Simulation summary

DFT-HSE06 gives ordered Mg0.75Zn0.25Br2 (space group R-3m, #166) a calculated direct gap Eg^dir of 4.53 eV, a calculated E_gap with SO coupling of 4.37 eV and a calculated direct band gap with SOC of 4.37 eV.
DFT-HSE06 predicts that C6H13FO5 (space group P21, #4) has a calculated direct gap Eg^dir of 7.22 eV and a calculated E_gap with SO coupling of 7.21 eV.
GW (G0W0 from r²SCAN) predicts that chalcopyrite magnesium silicon nitride has a calculated direct gap Eg^dir of 5.75 eV, a renormalisation factor Z at the valence-band maximum of 0.79 and a quasiparticle weight at the conduction band minimum of 0.85. As measured, MgSiN2 (Pna21) has a smallest direct gap of 6.35 eV (film, optical transmittance).
r²SCAN+U predicts that Cs3SrMn2F9 (space group P-3m1) has a calculated direct gap Eg^dir of 4.89 eV.